Crystal; Symmetry; Case; Method; Volume [Å³ per atom]; expt.
Lu2ScAlO6; P4/mmm; -; MACE-MPA-0 (machine-learned potential); 11; -
ordered K0.8Na0.2Cl; #12; ε_biax = +2% in the (001) plane; PBE; 31; -
VCdO3; #99; -; PBEsol; 12; VCdO3 (Pnma): volume 13.39 Å³/atom (diffraction)
NiCoGeSi; #4; uniaxially strained by +1% along [010]; PBEsol; 12; -